DFT results

When half-Heusler LiZnAs (space group F-43m) is calculated with r2SCAN meta-GGA, the net moment is 0.00 μB per atom.
When CoZr<sub>6</sub>As<sub>2</sub> (space group P-62m, no. 189) is calculated with r2SCAN+rVV10, the energy of formation is -0.80 eV per atom.
We ran r2SCAN meta-GGA on InMg<sub>4</sub>(312) surface (space group I4/m, no. 87) (remark: on (312), next to Mg) and found that its barrier to splitting gaseous H2 in r2SCAN is 0.663 eV, its transition-state energy for splitting H2 in r2SCAN is 0.66 eV and its energy of H2's fragments side by side in r2SCAN is -0.60 eV.
When Hf<sub>8</sub>N<sub>5</sub>(001) surface (space group P-4m2, no. 115) is calculated with RPBE, the adsorption energy of H by RPBE is -0.438 eV.
When Ba8Zr7WO24 (space group Pm-3m) is calculated with r2SCAN0, the largest atomic moment is 0.89 μB and the magnetisation is 0.00 T.
When TaDyN<sub>2</sub>(111) surface (space group Pnma, no. 62) is calculated with r2SCAN meta-GGA, the work function is 3.20 eV.
When C in an interstitial position in orthorhombic antiperovskite Ca<sub>3</sub>SiO (space group Pnma, no. 62) is calculated with the study of a defect (r2SCAN, against HSE06's band edges), the defect's formation energy in mid-gap, under the growth that favours it is 2.05 eV and the interstitial's formation energy in mid-gap, from its element is 1.95 eV.
When Ga<sub>3</sub>IrSr(110) surface (space group Cmcm, no. 63) is calculated with BEEF-vdW, on RPBE's structures, the adsorption energy of H by BEEF-vdW is -0.05 eV, the adsorption energy of S by BEEF-vdW is -1.611 eV and the adsorption energy of H less that of S by BEEF-vdW is 1.56 eV.
When Ga<sub>2</sub>SiSe(110) surface (space group I-42d, no. 122) is calculated with r2SCAN meta-GGA, the ionization potential is 5.22 eV.
When ferrous niobate (space group Pbcn, no. 60) is calculated with HSE06 hybrid DFT (remark: the magnetic order is undecided), the net moment is 0.44 μB per atom.
When Nb<sub>5</sub>TaC<sub>6</sub>(10-1) surface (space group C2/m, no. 12) is calculated with r2SCAN meta-GGA, the surface energy is 1.58 J/m².
When Cd(C<sub>5</sub>H<sub>3</sub>O<sub>2</sub>N<sub>2</sub>)(N<sub>3</sub>) (space group P2<sub>1</sub>/c, no. 14) is calculated with r2SCAN meta-GGA, the volume is 13.7 Å³ per atom. In experiments on it, the volume is 11.88 Å³/atom (293 K, diffraction).
When RuCd<sub>3</sub>Hg<sub>8</sub>Te<sub>12</sub>(111) surface (space group P1, no. 1) is calculated with r2SCAN+rVV10, the surface energy is 0.35 J/m².
We ran the study of a defect in HSE06 (with r2SCAN+rVV10's lattice and size correction) on W substituting for Bi in smirnite (Bi<sub>2</sub>O<sub>5</sub>Te) and found that its defect's deepest level by HSE06, from the nearer band edge is 1.26 eV.
When L12 SnPd<sub>3</sub> is calculated with DFT (PBEsol), the shear modulus is 66 GPa and the Young's modulus is 176 GPa.
We ran r2SCAN+rVV10 on Sc2SbTe (space group R-3m) and found that its density is 5.59 g/cm³, its energy above competing phases is 34 meV/atom, its cohesive energy is 4.68 eV/atom and its states at Fermi level is 0.52 per eV per atom.
We ran r2SCAN0 on LuPr<sub>7</sub>Cs<sub>24</sub>O<sub>24</sub> (space group Cm, no. 8) (remark: 4f moments left out) and found that its net moment is 0.00 μB per atom.
When ScAu (space group Pm-3m) is calculated with r2SCAN+rVV10, the density is 10.50 g/cm³, the cohesive energy is 4.86 eV/atom and the states at Fermi level is 0.584 per eV per atom.
We ran r2SCAN+rVV10 on InRh<sub>6</sub>Ti<sub>5</sub> (space group P2/m, no. 10) and found that its bulk modulus is 203 GPa.
We ran r2SCAN+rVV10 on BiIn<sub>2</sub>Te (space group I4<sub>1</sub>/amd, no. 141) (remark: 60% if the elements aren't told apart) and found that its share of the equilibrium shape on its main form of face is 31 %.
When the (011) surface of Hf3Mn2Ga6 (space group Pmmn) is calculated with r2SCAN meta-GGA, the adsorption energy of whole NH3 in r2SCAN is -1.35 eV.
When Al<sub>2</sub>Ag<sub>2</sub>SeS<sub>3</sub>(30-1) surface (space group C2, no. 5) is calculated with r2SCAN+rVV10, the surface energy is 0.70 J/m².
When dicesium sodium yttrium hexachloride (space group Fm-3m, no. 225) is calculated with HSE06 hybrid DFT, the computed least direct gap is 6.51 eV.
When a Be self-interstitial in CdBeGe<sub>2</sub>As<sub>4</sub> (space group I-4, no. 82) is calculated with the study of a defect (r2SCAN, against HSE06's band edges), the defect's formation energy in mid-gap, under the growth that favours it is 2.36 eV and the interstitial's formation energy in mid-gap, from its element is 1.84 eV.